SrWF6 (space group Fm-3m), relaxed from Fm-3m by BEEF-vdW (remark: doubtful: the average over energy may be far from the value at the Fermi level itself, and can even change the other way) => density of states within about 0.2 eV of the Fermi level 1.984 states/eV per atom
LiAgAl2Se4 (space group I-4), fixed LiAgGa2Se4 cell by DFT-HSE06 => computed band gap 3.08 eV
Ag3P11 (space group Cm) by SCAN => computed band gap 1.04 eV
Cr5B3 (space group I4/mcm), under 12 GPa by DFT-r2SCAN => volume 8.7 Å³ per atom; vs lab value: Cr5B3 (I4/mcm) at ambient pressure: volume = 9.18 Å³/atom (diffraction)
BaAgCuPb2 (space group P4/nmm) by DFT-HSE06 => volume 27.1 Å³ per atom
In3Na2TiO6 (space group C2/m) by PBEsol+DMFT => largest lasting moment of a d shell in the paramagnet 0.948 μB, largest instantaneous moment of a d shell 1.620 μB, mass enhancement of the quasiparticles 2.658
TlGeP (space group P3m1) by DFT-HSE06 => computed band gap 0.00 eV
YSn2N3 (space group I4/mmm) by AM05 => density of states within about 0.2 eV of the Fermi level 0.295 states/eV per atom